At the r2SCAN meta-GGA level, Sn₃AuSr [No. 107] shows a volume of 27.8 Å³ per atom.

At the r²SCAN+rVV10 level, SnTlF₃ [No. 4] shows a volume of 18.4 Å³ per atom.

According to r2SCAN meta-GGA, CrHgPb₂O₆ [No. 2] (no spin) has a volume of 17.2 Å³ per atom. When CrHgPb2O6 (P-1) is measured, the volume is 16.56 Å³/atom (293 K, diffraction).

At the DFT (PBE) level, Lu₃Ba₂F₁₃ [No. 12] shows a volume of 14.9 Å³ per atom.

According to r2SCAN meta-GGA, YSr₂SbO₆ [No. 14] has a volume of 14.1 Å³ per atom.

At the HSE06+D3 level, Sn₄Se₃S [No. 6] shows a volume of 25.0 Å³ per atom.

According to r2SCAN meta-GGA, BP₃ [No. 166] has a volume of 17.8 Å³ per atom.

At the HSE06+D3 level, Hf₂Ba₃O₇ [No. 139] shows a volume of 16.2 Å³ per atom.

According to r²SCAN+rVV10, Mn₂KP₂ [No. 139] has a volume of 20.3 Å³ per atom.

At the r²SCAN+rVV10 level, ZnSi₄P₄Br₂ [No. 166] shows a volume of 21.7 Å³ per atom.

According to DFT-LDA, PtAgCs₂Cl₅ [No. 123] has a volume of 26.9 Å³ per atom.

At the r2SCAN meta-GGA level, NiCs₂As₂ [No. 62] shows a volume of 33.5 Å³ per atom.

According to r²SCAN+rVV10, RaNiI6 [R-3m] has a volume of 36.6 Å³ per atom.

According to r2SCAN meta-GGA, Ac₂Ge₂F [No. 63] has a volume of 25.7 Å³ per atom.

At the r2SCAN meta-GGA level, KBS₂ (potassium metathioborate) [No. 15] shows a volume of 22.3 Å³ per atom. As measured, KBS2 (R-3c) has a volume of 24.41 Å³/atom (diffraction).

At the r2SCAN meta-GGA level, Hf₂Si₂AsTe [No. 129] (no spin) shows a volume of 19.1 Å³ per atom.